MACE-MPA-0 (machine-learned potential) gives WGeC2 in P-4m2 a bulk modulus of 206 GPa. r²SCAN gives NiRhAl in P3m1 a bulk modulus of 196 GPa. PET-OMAD-S (machine-learned potential) predicts that B2 AlNi in Pm-3m has a bulk modulus of 156 GPa. As measured, AlNi (Pm-3m) has a bulk modulus of 166 GPa. AM05 predicts that fcc Ir in Fm-3m has a bulk modulus of 391 GPa. Experiment gives it a bulk modulus of 357 GPa. GGA-PBEsol gives IrRhAl2 in P3m1 a bulk modulus of 177 GPa. GGA-PBEsol gives ZrWN in P3m1 (in the unit cell of ZrWC) a bulk modulus of 209 GPa. EAM (force field) gives TiTaW2 in P4mm a bulk modulus of 213 GPa. GGA-PBEsol predicts that BAl2As3 in P3m1 has a bulk modulus of 82 GPa. r²SCAN gives B2 RuTi in Pm-3m a bulk modulus of 230 GPa. GGA-PBEsol predicts that rock salt lithium chloride in Fm-3m has a bulk modulus of 35 GPa. When it is measured, the bulk modulus is 31.68 GPa (NaCl structure, 298 K, from single-crystal elastic constants). GGA-PBEsol gives Cd2TeSe in P-4m2 a bulk modulus of 47 GPa. GGA-PBEsol predicts that titanium in Fm-3m has a bulk modulus of 115 GPa. Measurements on Ti (P63/mmc) find a bulk modulus of 106.4 GPa (polycrystal, 293 K, resonant ultrasound spectroscopy). GGA-PBEsol gives TiTa2NbGe4 in I-4m2 a bulk modulus of 152 GPa. GGA-PBEsol gives In2GaN3 in Immm a bulk modulus of 188 GPa. GGA-PBEsol gives Sc2InAlN4 in R3m a bulk modulus of 213 GPa. GGA-PBEsol gives Zn3HgTe4 in P-43m a bulk modulus of 48 GPa. r²SCAN predicts that potarite (PdHg) has a bulk modulus of 130 GPa. GGA-PBEsol predicts that ZnO in F-43m (at 15 GPa) has a bulk modulus of 211 GPa. Experimentally, ZnO (wurtzite, P63mc) at ambient pressure has a bulk modulus of 142.6 GPa. GGA-PBEsol predicts that potassium fluoride in Fm-3m has a bulk modulus of 34 GPa. Measurements on it find a bulk modulus of 31.6 GPa. PET-MAD-S 1.6+D3(BJ) (machine-learned potential) predicts that LiAsCl6 in R-3 has a bulk modulus of 22 GPa. GGA-PBE gives scandium monobismuthide in Fm-3m (in the unit cell of ScSb) a bulk modulus of 80 GPa. MACE-MPA-0 (machine-learned potential) predicts that TaWMoRu in F-43m has a bulk modulus of 294 GPa. GGA-PBEsol predicts that BaAlSiH in P3m1 has a bulk modulus of 54 GPa. PET-OMAD-S (machine-learned potential) predicts that Heusler ScCu2In in Fm-3m has a bulk modulus of 101 GPa.